DFT results

At the DFT (r2SCAN) level, Y2ZrRh3 (#164) shows a formation enthalpy of -0.85 eV per atom.
According to DFT (r2SCAN), Li4OBr2 (#139) has an atomic volume of 15.0 Å3/atom.
At the DFT (PBEsol) level, In2Ga2AlP5 (#160) (remark: doubtful) shows a static k value of 13.0.
At the DFT (LDA) level, MnP-type platinum monogermanide (+1.5% equibiaxial strain in (100), other strain components zero) shows a calculated E_gap of 0.00 eV. As measured, unstrained PtGe (B31, Pnma) has a band gap of 0 eV (a metal, no gap).
At the BEEF-vdW level, GaAl3N4 (#160) (+2% equibiaxial strain in (0001)) shows an atomic volume of 11.3 Å3/atom.
According to RS-DDH, KLaSnF6 (#143) has a calculated lowest direct bandgap of 6.664 eV.
At the optPBE-vdW level, GeSbS3 (#148) (remark: without LO-TO splitting) shows a highest optical phonon frequency at Γ of 361 1/cm.
According to DFT (r2SCAN), CuBS2 (I-42d) (remark: without LO-TO splitting) has a highest optical phonon frequency at Γ of 653 1/cm.
According to rVV10, NbMo3Se8 (#187) has a C33 of 56.15 GPa, a C44 of 11.80 GPa and a Hill-averaged Poisson ratio of 0.261.
At the r2SCAN+D3(BJ)-ATM level, CdHg2Te3 (Cmc21) shows a formation enthalpy of -0.29 eV per atom.
At the HSE06+D3(BJ) level, Ca2CdIBr5 (#8) (uniaxial strain ∥ [010]: -1.2%) shows a lowest ω_opt(Γ) (< 0 if imaginary) of 31.01 1/cm.
According to DFT (PBEsol), Ta2NbRu (#225) has a density of states within about 0.2 eV of the Fermi energy of 0.612 states/eV per atom, a mean carrier speed at the Fermi energy of 5.083 10⁵ m/s, a ħω_p (directional average) of 5.899 eV and a product of resistivity and electron mean free path, averaged over directions of 9.266 10⁻¹⁶ Ω m².
At the TM level, AgBS2 (#12) (lattice parameters set to AgBSe2 values) shows a density of states within about 0.2 eV of the Fermi energy of 0.445 states/eV per atom.
At the rVV10 level, B2Cl3I3 (#6) (at p = 4.5 GPa) shows an atomic volume of 25.5 Å3/atom.
At the PET-OMAD-S (machine-learned potential) level, ZnInGe (#129) shows an atomic volume of 19.8 Å3/atom.
According to MACE-MPA-0+D3(BJ) (machine-learned potential), CsRbGeBr4 (#107) (+2% equibiaxial strain in (110)) has an atomic volume of 39.1 Å3/atom.
At the DFT (LDA) level, CoCN2 (cobalt carbodiimide) (#194) (-3% equibiaxial strain in (0001)) shows a density of states within about 0.2 eV of the Fermi energy of 0.341 states/eV per atom, a strain-induced change in total energy of 12.20 meV per atom and an average of the two in-plane principal stresses (tension taken as positive) of -8.048 GPa.
According to sX-LDA, HfZrPtSe6 (P3m1) (-0.5% biaxial strain in the (0001) plane) has an atomic volume of 22.7 Å3/atom.
At the DFT (r2SCAN) level, Cs3NaAuI2Cl (#6) (remark: without LO-TO splitting) shows a highest optical phonon frequency at Γ of 145 1/cm.
According to r2SCAN+D3(BJ), Na2SrOsO6 (#225) (remark: without LO-TO splitting) has a highest optical phonon frequency at Γ of 892 1/cm.
According to GW (G0W0@PBE), defect chalcopyrite mercury indium selenide has a calculated E_gap of 1.22 eV. In the lab, it shows a band gap of 1.45 eV.
According to optB88-vdW, InGe2Sb (I-42d) (remark: doubtful: it includes the strain energy of another functional's geometry) has a formation enthalpy of 0.10 eV per atom.
At the DFT (r2SCAN) level, Ti2AuH2 (I4/mmm) shows a formation enthalpy of -0.48 eV per atom.
At the PET-OMat-S (machine-learned potential) level, MgCd4TeS4 (#44) shows a Hill-averaged shear modulus G_H of 16.55 GPa, a Young's modulus (Voigt–Reuss–Hill average) of 44.61 GPa, a highest Γ-point phonon frequency of the simulation cell of 337.1 1/cm, a ΔE_mix vs. Imm2 MgCd4Te5 and Imm2 MgCd4S5 of 35.72 meV per atom, a Hill-averaged Poisson ratio of 0.347 and an aggregate compressional wave velocity V_P of 4.003 km s⁻¹.